DFT results

According to AM05, BPt₆Ti₂ (No. 225) has a computed bandgap energy of 0.00 eV.

In the lab, Cd0.5Ca0.5O (alloy, Fm-3m) shows an optical gap of 2.83 eV. At the vdW-DF2 level, CaCdO2 (P4/mmm) shows a computed bandgap energy of 0.29 eV.

At the PBEsol level, AlFe₂Hf (No. 225) (ε_[110] = +1%, uniaxial) shows a computed bandgap energy of 0.00 eV.

At the PBEsol level, Au6InSn (Cmmm) shows a computed bandgap energy of 0.00 eV.